Compound  Space group  Functional  Volume [Å³ per atom]  measured
Pd4Te3  R-3m  r²SCAN+rVV10  20.4  -
vanadium(IV) oxide  #31  DFT-PBE  8.9  VO2 (P21/c): volume = 9.79 Å³/atom (diffraction)
FeBrF2  #129  r²SCAN+U  20.2  -
scheelite-type gadolinium orthovanadate  -  r²SCAN+U  12.2  GdVO4 (I41/amd): volume = 13.63 Å³/atom (diffraction)
LaTiO3(OH)  #39  r²SCAN+rVV10  12.1  -
Yb2Sn  P63/mmc  DFT (r2SCAN)  28.0  volume = 29.41 Å³/atom (diffraction)
NaCrCl3  Cc  r²SCAN+rVV10  22.0  -
intermetallic LiSrBi  #62  DFT (r2SCAN)  29.0  -